Calculated properties

| Compound | Symmetry | Case | Functional | Remark | Result | measured |
|---|---|---|---|---|---|---|
| Sn2Ge2S3Te | - | sheet | HSE06@PBE | - | calculated direct gap Eg,dir 1.222 eV | - |
| Cu3Li4NbO8 | C2/m, No. 12 | biaxial ε∥ = +1.5%, (001) plane | PBEsol | - | spin polarization near the Fermi level -0.04 %; average in-plane stress (tensile positive) 3.226 GPa | - |
| hexagonal Rb3Sb | P63/mmc | -4.5% uniaxial strain along [1-100], other dimensions held | PBEsol | doubtful: the gap is so narrow that the bands may be crossed or inverted | calculated direct gap Eg,dir 0.290 eV | Rb3Sb (cubic, Li3Bi type, Fm-3m): band gap = 1.0 eV (p-type) |
| ordered Sn0.5Ge0.25Si0.25 | P-4m2, No. 115 | - | PBE+D3 | - | incompressibility 52 GPa | - |
| ordered Ta0.25Nb0.75O2 | Pmmm, No. 47 | biaxial ε∥ = +1%, (001) plane | PBEsol | - | volume per atom 11.8 A^3/atom | - |
| cubic barium metastannate | - | -0.5% strain applied along the [111] axis | rigid-ion Morse (force field) | without LO-TO splitting | highest optical phonon frequency at Γ 671 cm^-1 | BaSnO3 (cubic perovskite, Pm-3m): highest zone-centre phonon = 723 cm⁻¹ (single crystal, LO3 mode, flux-grown, far-IR spectroscopy) |
| NbSi4TaZr2 | P2/m, No. 10 | biaxial ε∥ = +1%, (100) plane | r2SCAN | - | distance from silicon to the furthest atom in its first coordination sphere 2.691 angstrom; relative change in the (100) interplanar spacing -1.324 % | - |
| MgNb2O6 | P21/c | - | PBEsol | - | calculated direct gap Eg,dir 3.284 eV | MgNb2O6 (Pbcn): optical gap = 4.2 eV (single crystal, 15 K, optical absorption edge) |